DFT results

Crystal & Space group & System & Functional & Remark & Result & measured \\
\hline
Mg2Zr2Au2AgZn & P-4m2 & - & HSEsol & - & calculated band gap 0.00 eV & - \\
LuSc3Zn2In2 & I4mm & - & HSE06 & - & formation energy -0.46 eV per atom & - \\
Sc5FePo6 & P-31m & - & r²SCAN & not the ground state & volume 27.7 Å³ per atom & - \\
AgSnGaF6 & P3 & - & HSE06 & - & calculated band gap 5.00 eV & - \\
BaPb3Se4 & Cmmm & - & PBEsol & - & formation energy -0.91 eV per atom & - \\
RuRh2Al4 & Cmmm & - & PBEsol & - & formation energy -0.77 eV per atom & - \\
SrC2-I & - & (001) biaxial strain, ε = -3% & MACE-MPA-0+D3(BJ) (machine-learned potential) & - & volume 17.4 Å³ per atom & unstrained SrC2 (I4/mmm): volume 19.09 Å³/atom (diffraction) \\
InGaCdO4 & R3m & - & PBEsol+D3 & - & calculated smallest direct gap 0.612 eV & - \\
Ba2MgS3 & P-3m1 & - & PBEsol & - & calculated band gap 1.86 eV & - \\
Ti2CuC & P6_3/mmc & - & MS-B86bl & - & volume 12.9 Å³ per atom & - \\
HfTiSe6 & Pm & - & rVV10 & - & formation energy -0.86 eV per atom & - \\
Ba2CdH6 & Fm-3m & - & vdW-DF3-opt2 & - & bulk modulus 38 GPa & - \\
NiPt5Fe2 & I4/mmm & - & r²SCAN & without LO-TO splitting & highest zone-center phonon frequency 228 cm⁻¹ & - \\
Ta2Si3C5 & P3m1 & - & PBEsol & - & bulk modulus 211 GPa & - \\
Ga7N3Sb4 & R3 & - & PET-OMat-S (machine-learned potential) & - & lowest optical phonon at the zone centre (negative if imaginary) 62.70 cm⁻¹ & - \\
Cr4Ir3Rh & I4/mmm & - & HSE06 & - & calculated band gap 0.00 eV & - \\